{"formula": "Gd3 Ir1", "sg": "Pnma", "case": "(111)-oriented surface", "xc": "r2SCAN+rVV10", "work function [eV]": 2.95}
{"formula": "Zr5O2", "sg": "C2/c", "case": "(100) surface", "xc": "r2SCAN meta-GGA", "work function [eV]": 3.31}
{"formula": "Dy4 O5 S1", "sg": "P-3m1", "xc": "r2SCAN meta-GGA", "shear modulus [GPa]": 62, "Young's modulus [GPa]": 164}
{"formula": "Mg2 O5 W1", "sg": "Cmcm", "xc": "r2SCAN meta-GGA", "density [g/cm³]": 5.42, "energy above competing phases [meV/atom]": 74, "cohesive energy [eV/atom]": 5.86, "experiment": "Mg2 O5 W1 (monoclinic): density = 5.6 g/cm³"}
{"formula": "Cd1 Lu7 O24 W4", "sg": "P1", "xc": "r2SCAN+U", "formation energy [eV per atom]": -3.04}
{"formula": "CuS", "sg": "P-3m1", "case": "(0001) surface", "xc": "r2SCAN meta-GGA", "surface energy [J/m²]": 0.13}
{"formula": "hydroxylherderite (CaBe(PO4)(OH))", "xc": "HSE06 hybrid DFT", "theoretical band gap [eV]": 7.65}
{"formula": "GaAlS3", "sg": "P321", "case": "(0001) surface", "xc": "r2SCAN+rVV10", "surface energy [J/m²]": 0.11}
{"formula": "Bi1 Na1 O3", "sg": "R3c", "xc": "r2SCANh", "volume [Å³ per atom]": 12.9, "experiment": "Bi1 Na1 O3 (R-3): volume = 14.31 Å³/atom (diffraction)"}
{"formula": "C6 Ti7", "sg": "P-1", "case": "(2-15)-oriented surface", "xc": "r2SCAN meta-GGA", "work function [eV]": 3.98}
{"formula": "SmPd2Pb", "sg": "P63/mmc", "case": "(10-16) surface", "xc": "r2SCAN meta-GGA", "surface energy [J/m²]": 1.14}
{"formula": "Be1 Ca7 F48 Nb8", "sg": "P1", "xc": "r2SCAN meta-GGA", "remark": "the magnetic order is undecided", "largest atomic moment [μB]": 0.49, "magnetisation [T]": 0.09, "lead of parallel spins over the best other order [meV per magnetic atom]": 0.0}
{"formula": "Ba4 Nb11 O22 Rb1", "sg": "P4/mmm", "xc": "r2SCAN meta-GGA", "formation energy [eV per atom]": -2.79}
{"formula": "BiSbS4", "sg": "Cmc21", "case": "(001) surface", "xc": "r2SCAN+rVV10", "surface energy [J/m²]": 0.25}
{"formula": "Nb1 S1", "sg": "I41md", "xc": "r2SCAN meta-GGA", "density [g/cm³]": 6.64, "energy above competing phases [meV/atom]": 71, "cohesive energy [eV/atom]": 5.77, "states at Fermi level [per eV per atom]": 0.52}
{"formula": "O4 Ta1 Tl1", "sg": "P2/c", "case": "Va_O× center, O-rich limit", "xc": "r2SCAN meta-GGA", "formation energy [eV]": 2.76}